Simulation summary

| crystal | symmetry | case | theory | remark | result | experiment |
|---|---|---|---|---|---|---|
| Li4TiS4 | I-42m | - | optB88-vdW | - | volume 20.4 Å³/atom | - |
| B$_{2}$PAs | P$\bar{4}$m2 | -1.5% isotropic strain within the (100) plane | PET-OMat-S (machine-learned potential) | without LO-TO splitting | highest zone-center phonon 765 cm-1 | - |
| NiCN$_{2}$ | R$\bar{3}$m | - | GW (G0W0 from r²SCAN) | - | calculated band gap 2.86 eV | - |
| Mn2Fe | C2/c | - | HSE06 | - | density of states within about 0.2 eV of the Fermi level 0.514 states/eV per atom | - |
| Cd$_{3}$ZnSeTe$_{3}$ | R3m | (10$\bar{1}$0) biaxial strain, ε$_{∥}$ = -2.25%, ε$_{⊥}$ = 0 | optB88-vdW | - | energy relative to the unstrained cell 10.05 meV/atom; mean in-plane stress, positive in tension -2.257 GPa | - |
| Li2MgZnN2 | R3m | - | r²SCAN+D4 | - | volume 9.8 Å³/atom | - |
| Si$_{11}$C | P3m1 | - | MACE-MPA-0 (machine-learned potential) | - | volume 18.9 Å³/atom | - |
| MnCo | Pmma | (001) biaxial strain, ε$_{∥}$ = +1%, ε$_{⊥}$ = 0 | PBEsol | - | density of states within about 0.2 eV of the Fermi level 1.027 states/eV per atom; mean Fermi velocity 2.702 10⁵ m/s; energy relative to the unstrained cell 4.772 meV/atom; mean in-plane stress, positive in tension 7.245 GPa | - |
| Mg$_{4}$MoTeO$_{10}$ | Amm2 | - | PBEsol | - | volume 12.1 Å³/atom | - |
| tetragonal KN$_{3}$ | - | -3% [100] uniaxial strain, lateral dimensions fixed | DD-r²SCANH | - | calculated band gap 7.66 eV | - |
| rock-salt MgTe | - | - | r²SCAN | - | volume 26.3 Å³/atom | MgTe (P63mc): volume 33.00 Å³/atom (diffraction) |
| SrNiAuCd | R3m | +3% isotropic strain within the (11$\bar{2}$0) plane | PBEsol | - | volume 23.5 Å³/atom | - |
| CuS | P63mc | - | AM05 | - | density of states within about 0.4 eV of the Fermi level 0.785 states/eV per atom | - |
| Hf$_{5}$W | P4/mmm | - | HISS | - | bulk modulus 118 GPa | - |
| AgF | P6$_{3}$/mmc | -1.2% isotropic strain within the (0001) plane | HSE06 | doubtful: it relaxed to a cell whose proportions differ from the given one's by over 8% | calculated band gap 1.57 eV | unstrained AgF (phase not stated): band gap 2.8 eV (single crystal, indirect) |
| BaHN | I4mm | - | HSE06 | - | calculated band gap 2.71 eV | - |
| Ra2HgSeO6 | Fm-3m, no. 225 | - | PET-MAD-S 1.6 (machine-learned potential) | without LO-TO splitting | highest zone-center phonon 557 cm-1 | - |
| Cs$_{2}$RbAlF$_{6}$ | Fm$\bar{3}$m | - | GW (G0W0 from r²SCAN) | - | calculated band gap 10.56 eV | - |
| VFe3 | Pm-3m | - | CHGNet 0.3.0 (machine-learned potential) | without LO-TO splitting | highest zone-center phonon 258 cm-1 | - |
| MgZn$_{3}$SeTe$_{3}$ | R3m | - | PET-MAD-S 1.6 (machine-learned potential) | - | shear modulus (Hill average) 21.52 GPa; Young's modulus (Hill average) 56.08 GPa; elastic constant C11 83.07 GPa; elastic constant C12 32.76 GPa; elastic constant C13 27.23 GPa; elastic constant C33 86.10 GPa | - |
| InGa$_{2}$Al$_{2}$As$_{5}$ | Imm2 | - | PBEsol | without LO-TO splitting | highest zone-center phonon 354 cm-1 | - |
| BaMgGe | P4/nmm | - | LAK | - | volume 29.6 Å³/atom | volume 28.42 Å³/atom (diffraction) |
| RbRhS$_{2}$ | R3m | - | RPA@r²SCAN | - | formation energy -0.94 eV/atom | - |
| RbLiF2 | Cmcm | - | PBEsol | - | electron effective mass 0.53 m_e | - |